Calculated properties

Zn$_9$AgNi$_2$ (space group P4/mmm) by r²SCAN -> wavelength of the dip in R(λ) 550 nm, reflectance at the dip 58 %
Ga$_3$Co (space group Pnma) by r²SCAN -> g(E$_F$) 0.42 per eV per atom
PtRbAtO$_6$ (space group P312) by r²SCAN -> avg. Bader charge (Rb) 0.92 e, avg. Bader charge (Pt) 1.76 e, avg. Bader charge (At) 3.06 e, avg. Bader charge (O) -0.96 e
CrGaCsF$_6$ (space group Imma) by r2SCAN+U -> local magnetic moment on Cr 3.14 μ_B
C3H9Cl2CuNO2 (space group P21/c) by r2SCAN+rVV10 -> minimum hydrogen–oxygen bond distance d$_{min}$ 0.98 Å, minimum hydrogen–carbon bond distance d$_{min}$ 1.09 Å, minimum carbon–oxygen bond distance d$_{min}$ 1.26 Å, minimum nitrogen–carbon bond distance d$_{min}$ 1.32 Å, minimum copper–oxygen bond distance d$_{min}$ 1.96 Å, minimum hydrogen–chlorine bond distance d$_{min}$ 2.14 Å
Mn$_2$CaC$_2$ (space group I4/mmm) by r²SCAN -> interband part of Im ε(ω) at a photon energy of 0.5 eV 23, interband part of Im ε(ω) at a photon energy of 0.75 eV 19, interband part of Im ε(ω) at a photon energy of 1 eV 13, interband part of Im ε(ω) at a photon energy of 1.25 eV 16, interband part of Im ε(ω) at a photon energy of 1.5 eV 13, interband part of Im ε(ω) at a photon energy of 2 eV 12
VTaMnO$_6$ (space group P-31c) by r2SCAN+U -> total magnetic moment per atom 0.00 Bohr magnetons per atom
Hf2MnRu (space group P4/mmm) by r2SCAN+SOC -> orbital moment μ$_L$ of Mn for spins parallel to the c axis -0.032 μ_B, orbital moment per Mn atom (M ∥ a) -0.047 μ_B
FeIr2Cu (space group C2/m) by r²SCAN -> iron 3d occupation number per atom 6.5, E$_F$-referenced center of mass of the occupied Fe 3d partial DOS -3.52 eV, iridium 5d occupation number per atom 8.0, E$_F$-referenced center of mass of the occupied Ir 5d partial DOS -3.41 eV, copper 3d occupation number per atom 9.7, E$_F$-referenced center of mass of the occupied Cu 3d partial DOS -2.99 eV
Bi$_2$PdCa (space group Cmcm) by r2SCAN+rVV10 -> average QTAIM atomic volume of Ca 15.1 Å³, average QTAIM atomic volume of Pd 23.1 Å³, average QTAIM atomic volume of Bi 32.2 Å³
ULa$_3$K$_3$Te$_8$ (space group R-3m) by r2SCAN+rVV10 -> minimum uranium–tellurium bond distance d$_{min}$ 3.10 Å, minimum lanthanum–tellurium bond distance d$_{min}$ 3.22 Å, minimum potassium–tellurium bond distance d$_{min}$ 3.50 Å
hexagonal GaTe (space group P63/mmc) by r2SCAN+rVV10 -> dE_g/dP -230 meV/GPa, theoretical hydrostatic deformation potential of the gap (dE_g/dlnV) 5.24 eV, theoretical V(∂E$_g$^dir/∂V) 0.55 eV, bulk modulus 22.8 GPa [observed: GaTe (C2/m): bulk modulus = 30 GPa (lattice constants under pressure)]
K$_2$SnB$_2$O$_6$ (space group R-3m) by r²SCAN -> in-plane (ab) electron effective mass 0.42 m_e, c-axis electron effective mass 0.65 m_e
Cu$_3$Ba$_2$O$_4$F$_2$ (space group I4/mmm) by r2SCAN+U -> modulus of the oxygen nuclear quadrupole coupling e²Qq/h 4.15 MHz, highest pure quadrupole resonance frequency of oxygen 1.12 MHz, electric field gradient V$_{zz}$ at F -0.80 ×10²¹ V/m², η$_Q$(F) 0.00
Se$_2$S (space group P1) by r2SCAN+rVV10 -> electron effective mass at 12° from the a axis 0.23 m_e, conduction-band effective mass at 11° from the c axis 0.46 m_e, effective electron mass at 2° to the b* axis 2.3 m_e
AgPd$_5$Mg$_3$ (space group P6$_3$/mcm) by r²SCAN -> optical reflectivity R at 450 nm 53 %, optical reflectivity R at 550 nm 58 %, optical reflectivity R at 633 nm 58 %, optical reflectivity R at 650 nm 59 %
Ru$_5$Zr$_2$B$_2$P (space group P4/mbm) by r²SCAN -> electric field gradient V$_{zz}$ at Zr -6.75 ×10²¹ V/m², η$_Q$(Zr) 0.29, modulus of the zirconium nuclear quadrupole coupling e²Qq/h 28.7 MHz, highest pure quadrupole resonance frequency of zirconium 8.48 MHz, electric field gradient V$_{zz}$ at B -0.08 ×10²¹ V/m², η$_Q$(B) 0.09
Mn3S4 (space group Fd-3m) by r²SCAN -> ħω_p (intraband, unscreened) 1.95 eV, lowest plasmon frequency 19.75 eV, absorptance averaged over the solar spectrum in the opaque limit 66 %, daylight transmission at 10 nm thickness 56 %, avg. Im ε$_{inter}$ for λ from 800 to 2500 nm 10
Sc2PtGa (space group P21/m) by r²SCAN -> real dielectric function ε$_1$(633 nm) -4.4, ε″(633 nm) 18
EuCO$_3$F (space group C2) by r²SCAN -> oxygen 2p occupation number per atom 4.7, centroid of the occupied O 2p PDOS (E$_{VBM}$ = 0) -3.26 eV, fluorine 2p occupation number per atom 5.5, centroid of the occupied F 2p PDOS (E$_{VBM}$ = 0) -3.77 eV
Cu$_5$Ge$_2$Te$_7$ (space group C2) by r2SCAN+rVV10 -> g(E$_F$) 0.28 per eV per atom
ZnAu$_2$ (space group Cmcm) by r²SCAN -> avg. Bader charge (Au) -0.33 e, avg. Bader charge (Zn) 0.65 e
SrNb6Sn6 (space group P6/mmm) by r²SCAN -> ω$_p$ 2.62 eV, root mean square (RMS) electron velocity on the Fermi surface 3.50 ×10⁵ m/s, resistivity–mean free path product (ρλ) 28.1 ×10⁻¹⁶ Ω m², plasma frequency along the direction where it is lowest 1.85 eV, ω$_p$,max 2.92 eV, product of resistivity and electron mean free path along the most favourable axis 23.1 ×10⁻¹⁶ Ω m²
Zr$_2$Hf$_2$O (space group P4/mmm) by r²SCAN -> Fermi-level DOS including spin-orbit effects 0.67 per eV per atom, spin-orbit-corrected cohesive energy E$_{coh}$ 6.37 eV atom⁻¹